Computed values

## manganese(II) titanate in R3c
r2SCAN meta-GGA results
maximum spin magnetic moment on a single atom: 4.366 μB
lab value: ordered moment 3.9 μB (for Mn, at 2 K, by neutron diffraction)